We ran r2SCAN+rVV10 on the (1 0 0) face of CdBi₂ (Pnnm) and found that its surface formation energy is 0.4 J/m².
In experiments on CdZn4S5 (alloy, F-43m), the band gap is 3.25 eV (film, 190 nm, optical absorption). We ran DFT-HSE06 on CdZn₄S₅ (P3m1) and found that its theoretical Eg (direct) is 2.59 eV, its theoretical E_gap with SO coupling is 2.56 eV, its theoretical density is 4.22 g cm⁻³ and its ΔE vs. competing phases is 21 meV atom⁻¹.
When zinc phosphorus triselenide (C2/m) is calculated with r2SCAN+rVV10, the theoretical density is 4.82 g cm⁻³, the ΔE vs. competing phases is -12 meV atom⁻¹ and the cohesive energy Ec is 3.05 eV/atom.
We ran r2SCAN+rVV10 on the (1 1 3) face of InAs₂Te (P4/mmm) (remark: perhaps lowered by a distortion) and found that its surface formation energy is 0.2 J/m².
We ran DFT-HSE06 on CuPt₂S₄ (I4₁/amd) and found that its theoretical density is 7.80 g cm⁻³ and its ΔE vs. competing phases is 81 meV atom⁻¹.
When HfTi₂Al₅ (I4/mmm) is calculated with DFT-r2SCAN, the theoretical density is 5.18 g cm⁻³, the ΔE vs. competing phases is 16 meV atom⁻¹, the cohesive energy Ec is 4.69 eV/atom and the DOS at EF is 0.53 per eV per atom.
When orthorhombic perovskite YGaO₃ is calculated with DFT-r2SCAN, the net magnetic moment μ is 0.0 Bohr magnetons per atom.
We ran r2SCAN+rVV10 on La2MgSb4 (P-4m2) and found that its bulk modulus is 55 GPa.
We ran r2SCAN+D4 on arsenic(II) sulfide (Pbcn) and found that its area-normalized exfoliation energy is 23.9 meV Å⁻², its depth of the highest occupied state below the vacuum level in an isolated layer is 5.231 eV, its 2D magnetization M2D of a freestanding layer is 0 μB per nm², its theoretical difference between the minimum direct gap and the fundamental band gap of the freestanding monolayer is 0.00 eV and its theoretical bulk-to-monolayer band-gap widening is 0.89 eV.
We ran DFT-r2SCAN on Hf7WO16 (Fm-3m) and found that its bulk modulus is 275 GPa.
When the (11-20) face of ScInTe₃ (R3m) is calculated with DFT-r2SCAN, the surface formation energy is 0.5 J/m².
We ran r2SCANh on Hf₂AlN MAX phase and found that its net magnetic moment μ is 0.0 Bohr magnetons per atom.
We ran DFT-r2SCAN on SrGa₂B₂O₇ (Cmcm) and found that its elastic shear modulus is 39 GPa and its elastic modulus is 103 GPa.
When Ga₄GeSb₂Te (I-42m) is calculated with r2SCAN+rVV10, the theoretical density is 5.49 g cm⁻³, the ΔE vs. competing phases is 5 meV atom⁻¹ and the cohesive energy Ec is 3.25 eV/atom.
When the (1 3 1) face of Pr₂Pt₃ (Cmce) is calculated with DFT-r2SCAN, the WF is 3.3 eV.
We ran r2SCANh on Zn₂Sn₂SbP₃ (C2) and found that its E_form is -0.2 eV/atom.
We ran DFT-r2SCAN on YTiSbO₆ (P-31c) and found that its weighted surface energy of the Wulff shape is 1.08 J/m², its percentage area of the main crystallographic form in the equilibrium habit is 87 %, its flatness of the Wulff polyhedron is 1.16, its elongation of the Wulff polyhedron is 1, its equilibrium crystal shape (ECS) sphericity Ψ is 0.911 and its energy of formation for a particle 5 nanometres in size is -2.733 eV/atom.
We ran DFT-r2SCAN on CaAg₁₁V₁₂F₇₂ (C2/m) (remark: the magnetic order is undecided) and found that its net magnetic moment μ is 0.0 Bohr magnetons per atom.
When Cu₄Ga (I4/m) is calculated with DFT-r2SCAN, the cell volume per atom is 12 Å³ per atom.
When Ag₂ZnSnSe₃S (Cm) is calculated with the study of doping limits (r2SCAN+rVV10, against HSE06's band edges), the p-type pinning level E_pin − E_VBM is -0.14 eV and the E_CBM − E_pin for n-type doping is 0.04 eV.
We ran DFT-r2SCAN on V₁₆CSe₁₅ (Fmm2) and found that its theoretical density is 5.89 g cm⁻³ and its cohesive energy Ec is 4.71 eV/atom.
When Pb₇Ti₈SiO₃₂ (Fmm2) is calculated with DFT-HSE06, the E_form is -2.0 eV/atom.
When Pb_Bi in BiCoC₃O₃ (I4₁/amd) is calculated with the study of a defect (r2SCAN+rVV10, along one configuration coordinate), the total Huang-Rhys (HR) factor of the defect centre is 3.7 and the room-temperature linewidth of the acceptor emission band is 0.43 eV.
When TmSc(BO3)2 (R-3) is calculated with DFT-HSE06 (remark: 4f levels left out), the theoretical energy band gap is 6.6 eV.